1. Sn2NiBa (Cmcm): DFT-r2SCAN E_form -0.52 eV per atom
2. LuLaSeS2 (Pnma): DFT-r2SCAN E_form -2.39 eV per atom
3. ZnLa2O4 (Cmce): DFT-r2SCAN E_form -3.04 eV per atom
4. CsPaF6 (Cmme): DFT-r2SCAN E_form -3.90 eV per atom
5. YLuK2O4 (P2/m): DFT-r2SCAN E_form -3.01 eV per atom
6. LaNi2Si2 (P4/nmm): r²SCAN+rVV10 E_form -0.79 eV per atom
7. C14 ZrAl2 (P63/mmc): DFT-r2SCAN E_form -0.61 eV per atom; vs lab value: formation enthalpy -168.9 kJ/mol (C14 Laves, MgZn2 type (hP12), 298 K, solution calorimetry in liquid Al)
8. Pt2GdSr (Pmmn): DFT-r2SCAN E_form -1.08 eV per atom
9. FeMoP2 (P63/mmc): DFT-r2SCAN E_form -0.54 eV per atom
10. Os2BaAsP (P4/mmm): DFT-r2SCAN E_form -0.64 eV per atom
11. Ba2NaH5 (I4mm): DFT-r2SCAN E_form -0.50 eV per atom
12. TlBO2 (Cmc21): r²SCAN+rVV10 E_form -1.92 eV per atom